Computed values

r2SCAN+rVV10 gives Tl2BaSnTe4 (space group I-42m) an incompressibility of 25 GPa.
r²SCAN gives SrY2O4 (space group Cmcm) a mass density of 5.26 g/cc, a decomposition energy (negative if stable) of 32 meV per atom and a cohesion energy of 6.65 eV atom⁻¹. When SrY2O4 (Pnma) is measured, the density is 5.28 g/cm³ (polycrystal, 298 K, 98.8% dense, geometric measurement).
r2SCAN+rVV10 predicts that Ba2InO3Cl (space group P4/nmm) has a volume per atom of 19 Å³ per atom.
r²SCAN gives CrAlCe2O6 (space group Fm-3m) a maximum local moment m_max of 2.30 Bohr magnetons, a magnetic polarization J of 0.11 T and a magnetic energy difference ΔE = E_other − E_FM (lowest-energy other order) of -21 meV per magnetic atom.
r²SCAN gives AlCoLu (space group Pnma) a volume per atom of 17 Å³ per atom.
DD-r2SCANH gives LiSi2BO6 (space group I-4) a minimum direct energy gap less the fundamental gap with the dielectric-dependent hybrid DD-r²SCANH of 0.01 eV.
GGA-PBE gives HfNb3O6 (space group R-3) (no spin) a volume per atom of 14 Å³ per atom.
r2SCAN+U predicts that Mn2F5 (space group C2) has a volume per atom of 12 Å³ per atom.
r²SCAN predicts that FeCo3Se4S4 (space group R3) has a net magnetic moment μ of 0.2 μB per atom.
r2SCAN+rVV10 predicts that Nb3RbO2N4 (space group P-1) has a decomposition energy (negative if stable) of 28 meV per atom.
r²SCAN gives V2AgS4 (space group C2/m) a mass density of 4.40 g/cc, a decomposition energy (negative if stable) of 9 meV per atom, a cohesion energy of 4.34 eV atom⁻¹ and a D(E_F) of 0.37 per eV per atom.
r²SCAN predicts that Bi4RhMn4 (space group P6_3/mmc) has a maximum local moment m_max of 4.23 Bohr magnetons, a magnetic polarization J of 0.94 T, an absolute spin polarisation at the Fermi level of 17 % and a magnetic energy difference ΔE = E_other − E_FM (lowest-energy other order) of 108 meV per magnetic atom.
r²SCAN predicts that NaLi2Si (space group P63/mmc) has a net magnetic moment μ of 0.0 μB per atom.
GGA-PBE predicts that TiFeCs2O4 (space group I-4) has a maximum local moment m_max of 3.12 Bohr magnetons, a magnetic polarization J of 0.00 T and a magnetic energy difference ΔE = E_other − E_FM (lowest-energy other order) of -8.9 meV per magnetic atom.
r2SCAN+D4 gives Rh2TeBr5 (space group P-1) (gap: HSE06, wavelength: 589, thickness: 500) a computed Kane energy at the minimum direct band gap of 0.32 eV.
r²SCAN predicts that Pd4Sc3 (space group R-3) has a volume per atom of 17 Å³ per atom.
GGA-PBE gives CaZnSi (space group P63/mmc) a mass density of 3.47 g/cc, a cohesion energy of 2.98 eV atom⁻¹ and a D(E_F) of 0.17 per eV per atom.
a learned potential, harmonic, on a structure that the potential relaxed and DFT didn't predicts that Al2TlTeBr5 (space group Pm) has a minimum optical mode frequency at Γ from a machine-learning force field (MLFF, imaginary modes negative) of 26 1/cm, a highest zone-centre mode wavenumber from an ML force field neglecting LO/TO splitting of 466 1/cm, a lowest phonon frequency at cell-doubling wavevectors from a machine-learning potential (negative if imaginary) of 16 1/cm, a largest imaginary phonon frequency from a machine-learning potential (given as negative, 0 if none) of 0 1/cm, a phonon ω_max (MLIP) of 475 1/cm and a ⟨ω_ph⟩ (ML potential) of 142 1/cm.
r²SCAN gives UOs2Si2 (space group I4/mmm) a mass density of 13.44 g/cc, a decomposition energy (negative if stable) of -91 meV per atom, a cohesion energy of 6.89 eV atom⁻¹ and a D(E_F) of 0.61 per eV per atom.
PBEsol+DMFT at 600 K with a fixed double counting, paramagnetic predicts that SnZrMn2 (space group Fm-3m) (double counting: fixed, kelvin: 600) has a DMFT bandgap E_g in the PM phase of 0.0 eV, a largest long-lived local moment along one axis in paramagnetic DMFT of 2.6 Bohr magnetons and a maximum root-mean-square z component of the instantaneous local moment in DMFT of 3.04 Bohr magnetons.
r²SCAN gives Hf2TaNi4 (space group I4/mmm) a formation energy from the elements of -0.3 eV atom⁻¹.
r²SCAN gives CdGeO3 (space group I-4) a volume per atom of 16 Å³ per atom. Measurements on CdGeO3 (C2/c) find a volume of 13.41 Å³/atom (diffraction).
r²SCAN predicts that PdF3 (space group R-3c) has a formation energy from the elements of -1.5 eV atom⁻¹. In the lab, Pd2F6 (R-3) shows a formation enthalpy of -967.4 kJ/mol (298.15 K, fluorine bomb calorimetry).
r²SCAN gives CoMgGe2 (space group Cmcm) a mass density of 6.30 g/cc, a decomposition energy (negative if stable) of 63 meV per atom, a cohesion energy of 3.67 eV atom⁻¹ and a D(E_F) of 0.33 per eV per atom.
a test of r2SCAN's magnetic order (no splitting calculated) gives Fe2CuNaSe3S (space group P1) a HSE06-calculated average altermagnetic (AM) splitting of opposite-spin bands of 0.000 eV.
the RPA on the volume (on PBEsol's orbitals) predicts that chalcopyrite ZnGeN2 has a RPA equilibrium volume of 11.42 Å³ per atom. Experimentally, ZnGeN2 (Pna21) has a volume of 11.40 Å³/atom (diffraction).
r²SCAN gives TiMn3Sb4 (space group P63/mmc) a net magnetic moment μ of 1.4 μB per atom.
HSE06 gives AlLiRb2H6 (space group P-3m1) a computed smallest direct gap of 3.71 eV.
r²SCAN gives CuB3As2S2 (space group P-4m2) a volume per atom of 14 Å³ per atom.
at 1064 nm, r2SCAN carried to HSE06's gap by Miller's rule predicts that CsLiAs2O6 (space group P1) (wavelength: 1064) has a max. d_eff (phase-matched, λ = 1064 nm) of 1.03 pm/V, a nonlinear optical figure of merit d²/n³ for phase matching at 1064 nm of 0.26 pm²/V², a d_powder(1064 nm) of 0.80 pm/V and a maximum SHG coefficient d for parallel pump and harmonic polarizations at 1064 nm of 1.36 pm/V.
GGA-PBE predicts that KBCl4 (space group Pmn21) has a formation energy from the elements of -1.4 eV atom⁻¹.
r²SCAN predicts that NiMnAs (space group F-43m) has a volume per atom of 15 Å³ per atom.